{"formula": "Lu2Pt3Pd3", "sg": "Pmmm", "xc": "SevenNet-l3i5 (machine-learned potential)", "lowest optical phonon frequency at Γ (imaginary shown as negative) [cm⁻¹]": 77.37}
{"formula": "Ag2VPO6", "sg": "#12", "xc": "r²SCAN", "remark": "doubtful", "m_h* (harmonic average over directions) [m_e]": 4.010}
{"formula": "ReWCr10", "sg": "#2", "case": "+3% isotropic strain within the (001) plane", "xc": "HSE06", "density of electronic states g(E) within roughly 0.4 eV on either side of the Fermi level [states/eV per atom]": 0.504, "E_strained − E_unstrained [meV/atom]": 35.73, "mean in-plane normal stress in the tension-positive convention [GPa]": 15.46}
{"formula": "CuMoFe2Pt4", "sg": "#123", "case": "-0.75% isotropic strain within the (001) plane", "xc": "CHGNet 0.3.0 (machine-learned potential)", "mean atomic volume [Å³ per atom]": 14.3}
{"formula": "RuCuAl2", "sg": "P4/mmm", "xc": "PBEsol", "stiffness matrix element C13 [GPa]": 125.3, "stiffness matrix element C33 [GPa]": 250.7, "stiffness matrix element C44 [GPa]": 108.8, "Poisson's ratio (Voigt–Reuss–Hill average)": 0.274, "polycrystalline P-wave velocity [km/s]": 6.486, "speed of sound (shear waves, polycrystal) [km/s]": 3.619}
{"formula": "NiCuPt", "sg": "#74", "case": "under an applied pressure of 4.5 GPa", "xc": "PBEsol", "mean atomic volume [Å³ per atom]": 11.9}
{"formula": "Mo4Se2TeS5", "sg": "#8", "case": "in the unit cell of Zr4Se2TeS5", "xc": "r²SCAN+rVV10", "density of electronic states g(E) within roughly 0.4 eV on either side of the Fermi level [states/eV per atom]": 0.656}
{"formula": "C12H4Br4O2", "sg": "#14", "case": "under an applied pressure of 2 GPa", "xc": "HSE06+D3(BJ)", "remark": "without LO-TO splitting", "maximum zone-center phonon frequency (no LO-TO splitting) [cm⁻¹]": 3256}
{"formula": "Sr5Mn5O13", "sg": "P4/m", "xc": "r²SCAN", "remark": "not the ground state", "density of electronic states g(E) within roughly 0.4 eV on either side of the Fermi level [states/eV per atom]": 0.074, "spin polarization near the Fermi level [%]": 99.97, "largest local spin magnetic moment μ_spin [μB]": 3.321}
{"formula": "PdNiSn2", "sg": "#11", "case": "under an applied pressure of 6 GPa", "xc": "HSE06", "density of electronic states g(E) within roughly 0.2 eV on either side of the Fermi level [states/eV per atom]": 0.216}
{"formula": "Li", "sg": "#139", "xc": "BLYP", "stiffness matrix element C13 [GPa]": 12.48, "stiffness matrix element C33 [GPa]": 16.58, "stiffness matrix element C44 [GPa]": 11.29, "Poisson's ratio (Voigt–Reuss–Hill average)": 0.320, "polycrystalline P-wave velocity [km/s]": 6.103, "speed of sound (shear waves, polycrystal) [km/s]": 3.140, "experiment": "Li (Im-3m): longitudinal speed of sound = 6030 m/s, or 6.03 km/s, transverse speed of sound = 2.3 km/s (polycrystal, 295 K, ultrasonic pulse-echo); Li (cubic, Im-3m): Poisson's ratio = 0.3734 (298 K)"}
{"formula": "AgZn5", "sg": "P-62m", "xc": "LDA", "remark": "without LO-TO splitting", "maximum zone-center phonon frequency (no LO-TO splitting) [cm⁻¹]": 258}
{"formula": "Ga5PAs4", "sg": "#166", "xc": "WC", "remark": "doubtful: it includes the strain energy of another functional's geometry", "ΔH_f [eV per atom]": -0.06}
{"formula": "Cd2Zn3STe4", "sg": "#160", "case": "+4.5% shear deformation between [1-100] and [11-20]", "xc": "HSE06", "computed minimum direct energy gap [eV]": 1.006, "E_strained − E_unstrained [meV/atom]": 3.021, "shear stress τ [GPa]": 0.791}
{"formula": "MnCo2Ge", "sg": "Fm-3m", "xc": "r²SCAN-L", "mean atomic volume [Å³ per atom]": 11.6}
{"formula": "Ru4Co2MnNi", "sg": "#38", "xc": "r²SCAN", "remark": "doubtful", "ρ_calc [g cm⁻³]": 10.62, "average nearest-neighbor distance [angstrom]": 2.556, "cell length a [angstrom]": 4.195, "cell parameter along the b axis [angstrom]": 5.370, "lattice constant c [angstrom]": 8.830, "average nearest-neighbor distance at the 12-coordinate Mn site [angstrom]": 2.607}
{"formula": "VNi6Ge6", "sg": "#191", "xc": "PBEsol+SOC", "density of electronic states g(E) within roughly 0.4 eV on either side of the Fermi level [states/eV per atom]": 0.579, "largest local spin magnetic moment μ_spin [μB]": 1.436, "largest single-atom μ_orb (magnitude) [μB]": 0.017}
{"formula": "K2NiF4-type Ca2SiO4", "case": "under an applied pressure of 8 GPa", "xc": "HSE06+BSE", "refractive index at 589 nm including excitonic effects": 1.962, "experiment": "Ca2SiO4 (larnite) at ambient pressure: refractive index = 1.715 (at 589 nm, single tabulated value)"}
{"formula": "C16H8O3", "sg": "#19", "xc": "r²SCAN+D3(BJ)", "m_e* [m_e]": 2.30}
{"formula": "SnGe12Si", "sg": "#160", "xc": "PBEsol", "mean atomic volume [Å³ per atom]": 23.4}
{"formula": "Cs4K2SbP", "sg": "#187", "case": "uniaxial strain ε = +2% along [0001]", "xc": "SCAN", "m_e* [m_e]": 0.20}
{"formula": "PtS", "sg": "#84", "case": "-2% isotropic strain within the (100) plane", "xc": "PET-OMAD-S (machine-learned potential)", "E_strained − E_unstrained [meV/atom]": 9.183, "mean in-plane normal stress in the tension-positive convention [GPa]": -4.455}
{"formula": "Ti5Ru3", "sg": "#123", "case": "+0.8% isotropic strain within the (100) plane", "xc": "TM", "density of electronic states g(E) within roughly 0.2 eV on either side of the Fermi level [states/eV per atom]": 0.743}
{"formula": "Nb2Pt7", "sg": "#12", "xc": "r²SCAN", "density of electronic states g(E) within roughly 0.2 eV on either side of the Fermi level [states/eV per atom]": 0.736}